Q: What does DFT-r2SCAN give for Na9 Sn4 (P6₃/mmc, hexagonal)?
A: The atomic volume is 27.9 A^3/atom.
Experiment gives Na9 Sn4 (Cmcm) a volume of 28.99 Å³/atom (diffraction).

Task: estimate the r2SCAN+rVV10 result for Bi1 Br1 O2 Sr1 (Cmcm, orthorhombic).
Answer: atomic volume 20.7 A^3/atom
In experiments on it, the volume is 20.88 Å³/atom (diffraction).

Q: What does r2SCAN+rVV10 give for Cs2AgNbS4 (Fddd)?
A: The atomic volume is 31.7 A^3/atom.
Experimentally, it has a volume of 32.21 Å³/atom (diffraction).

Q: What does r2SCAN+rVV10 give for Ba2 La1 Sb2 (P3̄m1, trigonal)?
A: The atomic volume is 48.4 A^3/atom.

Q: What does r2SCAN+U give for Mn2 O3 (C2/c, monoclinic)?
A: The atomic volume is 10.4 A^3/atom.
In experiments on Mn2 O3 (Ia-3), the volume is 10.45 Å³/atom (diffraction).

Task: estimate the DFT-r2SCAN result for Be1 Gd1 H2 Ir1 (P6₃/mmc, hexagonal).
Answer: atomic volume 11.9 A^3/atom

Q: What does DFT-PBEsol give for As1 Li2 (Fm3̄m, cubic)?
A: The atomic volume is 17.9 A^3/atom.

Q: What does vdW-DF-cx give for Cl3 O3 S4 Tm3 W2 (P3, trigonal)?
A: The atomic volume is 18.9 A^3/atom.